Benchmark for (H3O)(HF)F (P21/c)

Volume
- calculated, r2SCAN+rVV10: 7.57 Å³/atom
- lab: 8.41 Å³/atom (diffraction)